NbW2 (I4/mmm, #139) by SevenNet-0 (machine-learned potential) => elastic constant C44 36.18 GPa, Poisson's ratio (Hill average) 0.429, longitudinal speed of sound in a polycrystal 4.515 km/s, transverse speed of sound in a polycrystal 1.596 km/s, elastic Debye temperature 210.8 K
MoCo2NiSi8 (R3m, #160) by SevenNet-l3i5 (machine-learned potential) => elastic constant C44 58.48 GPa, Poisson's ratio (Hill average) 0.413, longitudinal speed of sound in a polycrystal 6.379 km/s, transverse speed of sound in a polycrystal 2.450 km/s, elastic Debye temperature 347.1 K
NbRu11 (R32, #155) by PET-MAD-S 1.6 (machine-learned potential) => elastic constant C44 113.4 GPa
NaTlIn2C2 (P-6m2) by PET-MAD-S 1.6 (machine-learned potential) => elastic constant C44 11.33 GPa
MnCo5Pd2 (P3m1, #156) by MACE-MPA-0 (machine-learned potential) => elastic constant C44 46.15 GPa
Ni6SiS2 (I4mm, #107) by PET-OMat-S (machine-learned potential) => elastic constant C44 68.40 GPa, Poisson's ratio (Hill average) 0.320, longitudinal speed of sound in a polycrystal 5.857 km/s, transverse speed of sound in a polycrystal 3.015 km/s, elastic Debye temperature 437.0 K
Na2Ag2SeTe (P4mm) by DFT (PBEsol) => elastic constant C44 13.81 GPa, Poisson's ratio (Hill average) 0.320, longitudinal speed of sound in a polycrystal 3.178 km/s, transverse speed of sound in a polycrystal 1.633 km/s, elastic Debye temperature 191.7 K
ZrLiSiAs (P4/nmm) by SevenNet-l3i5 (machine-learned potential) => elastic constant C44 49.81 GPa
Zn4GeSiO8 (I-4, #82) by MACE-MPA-0+D3(BJ) (machine-learned potential) => elastic constant C44 60.62 GPa, Poisson's ratio (Hill average) 0.360, longitudinal speed of sound in a polycrystal 6.022 km/s, transverse speed of sound in a polycrystal 2.813 km/s, elastic Debye temperature 412.1 K
ordered AlP0.25As0.75 (I-42m, #121) by GFN1-xTB (tight binding) => elastic constant C44 41.78 GPa
CaAl2PbO6 (P4/mmm, #123) by MACE-MPA-0 (machine-learned potential) => elastic constant C44 66.81 GPa, Poisson's ratio (Hill average) 0.296, longitudinal speed of sound in a polycrystal 5.943 km/s, transverse speed of sound in a polycrystal 3.198 km/s, elastic Debye temperature 477.4 K
CoPt2Ni (P3m1, #156) by PET-OMat-S (machine-learned potential) => elastic constant C44 39.91 GPa, Poisson's ratio (Hill average) 0.354, longitudinal speed of sound in a polycrystal 4.446 km/s, transverse speed of sound in a polycrystal 2.115 km/s, elastic Debye temperature 296.8 K
LaPtSb (P-6m2) by PET-MAD-S 1.6 (machine-learned potential) => elastic constant C44 32.28 GPa, Poisson's ratio (Hill average) 0.351, longitudinal speed of sound in a polycrystal 3.481 km/s, transverse speed of sound in a polycrystal 1.669 km/s, elastic Debye temperature 189.8 K
Heusler Rh2CuSn by DFT (PBE) => elastic constant C44 98.19 GPa, Drude plasma energy (mean over directions) 4.850 eV, resistivity times mean free path, ρλ (mean over directions) 13.76 10⁻¹⁶ Ω m², Poisson's ratio (Hill average) 0.339, longitudinal speed of sound in a polycrystal 4.972 km/s, transverse speed of sound in a polycrystal 2.454 km/s
ilmenite-type zinc metagermanate by PET-MAD-S 1.6 (machine-learned potential) => elastic constant C44 32.43 GPa
ZrSiC2 (P3m1) by DFT (PBE) (remark: doubtful: the cell is unstable against strain in DFT) => elastic constant C44 2.11 GPa, Poisson's ratio (Hill average) 0.407
HfSi5C6 (R3) by PET-OMAD-S (machine-learned potential) => elastic constant C44 124.2 GPa, Poisson's ratio (Hill average) 0.240, longitudinal speed of sound in a polycrystal 8.575 km/s, transverse speed of sound in a polycrystal 5.013 km/s, elastic Debye temperature 741.0 K
ordered W0.5Mo0.5N (P3m1, #156) by PET-OMat-S (machine-learned potential) => elastic constant C44 208.8 GPa, Poisson's ratio (Hill average) 0.264, longitudinal speed of sound in a polycrystal 7.153 km/s, transverse speed of sound in a polycrystal 4.051 km/s, elastic Debye temperature 618.5 K
ilmenite-type magnesium metasilicate by PET-OMat-S (machine-learned potential) => elastic constant C44 93.45 GPa, Poisson's ratio (Hill average) 0.240, longitudinal speed of sound in a polycrystal 9.701 km/s, transverse speed of sound in a polycrystal 5.674 km/s, elastic Debye temperature 898.1 K; vs lab value: C44 = 106 GPa (ilmenite structure, 298 K), Poisson's ratio = 0.24 (akimotoite), longitudinal speed of sound = 10.1 km/s (ilmenite, 298 K, isotropic average from elastic moduli), transverse speed of sound = 5.84 km/s (Brillouin scattering), Debye temperature = 943 K (ilmenite, 298 K, from elastic constants, from room-temperature elastic moduli)
Ca2AlTaO6 (P4/mmm) by SevenNet-0 (machine-learned potential) => elastic constant C44 81.46 GPa
CdHfBr6 (R3, #146) by PET-OMAD-S+D3(BJ) (machine-learned potential) => elastic constant C44 7.84 GPa, Poisson's ratio (Hill average) 0.251
NbCo2Pt (P4/mmm, #123) by SevenNet-0 (machine-learned potential) => elastic constant C44 43.11 GPa, Poisson's ratio (Hill average) 0.378, longitudinal speed of sound in a polycrystal 4.628 km/s, transverse speed of sound in a polycrystal 2.053 km/s, elastic Debye temperature 288.9 K
CoCuAl2 (P4/mmm, #123) by PET-OMat-S (machine-learned potential) => elastic constant C44 111.1 GPa, Poisson's ratio (Hill average) 0.295, longitudinal speed of sound in a polycrystal 6.240 km/s, transverse speed of sound in a polycrystal 3.366 km/s, elastic Debye temperature 482.8 K
WCoGe (P-62m) by SevenNet-0 (machine-learned potential) => elastic constant C44 60.89 GPa, Poisson's ratio (Hill average) 0.410, longitudinal speed of sound in a polycrystal 4.854 km/s, transverse speed of sound in a polycrystal 1.893 km/s, elastic Debye temperature 268.0 K
Hg2STe (P3m1) by DFT (PBEsol) => elastic constant C44 10.82 GPa, Poisson's ratio (Hill average) 0.378, longitudinal speed of sound in a polycrystal 2.880 km/s, transverse speed of sound in a polycrystal 1.276 km/s, elastic Debye temperature 138.0 K
Pd3Au5 (I4/mmm, #139) by EAM (force field) => elastic constant C44 53.09 GPa
B2 NiMn by PET-OMat-S (machine-learned potential) => elastic constant C44 98.58 GPa, Poisson's ratio (Hill average) 0.362
chalcopyrite CdSnSb2 by DFT (PBEsol) => elastic constant C44 24.11 GPa, Poisson's ratio (Hill average) 0.314, longitudinal speed of sound in a polycrystal 3.422 km/s, transverse speed of sound in a polycrystal 1.781 km/s, elastic Debye temperature 182.6 K
ZnSnO3 (zinc metastannate) (R32, #155) by MACE-MPA-0 (machine-learned potential) => elastic constant C44 46.33 GPa, Poisson's ratio (Hill average) 0.357, longitudinal speed of sound in a polycrystal 5.861 km/s, transverse speed of sound in a polycrystal 2.767 km/s, elastic Debye temperature 406.6 K
Ag (silver) by DFT (PBE) => elastic constant C44 46.67 GPa, Poisson's ratio (Hill average) 0.364, longitudinal speed of sound in a polycrystal 3.525 km/s, transverse speed of sound in a polycrystal 1.628 km/s, elastic Debye temperature 208.3 K; vs lab value: C44 = 43.7 GPa (single crystal, 293 K, isothermal), Poisson's ratio = 0.364 (293 K), longitudinal speed of sound = 3.65 km/s (polycrystal, 295 K), transverse speed of sound = 1.6 km/s, Debye temperature = 215 K (fcc, 298 K)
ZrCd3 (I4/mmm, #139) by PET-OMAD-S (machine-learned potential) => elastic constant C44 47.33 GPa, Poisson's ratio (Hill average) 0.338, longitudinal speed of sound in a polycrystal 3.742 km/s, transverse speed of sound in a polycrystal 1.853 km/s, elastic Debye temperature 226.4 K
ordered GaP0.6As0.4 (R3m, #160) by GFN1-xTB (tight binding) => elastic constant C44 31.41 GPa, Poisson's ratio (Hill average) 0.266, Vickers hardness (empirical estimate) 5.340 GPa, longitudinal speed of sound in a polycrystal 5.104 km/s, transverse speed of sound in a polycrystal 2.881 km/s, elastic Debye temperature 335.2 K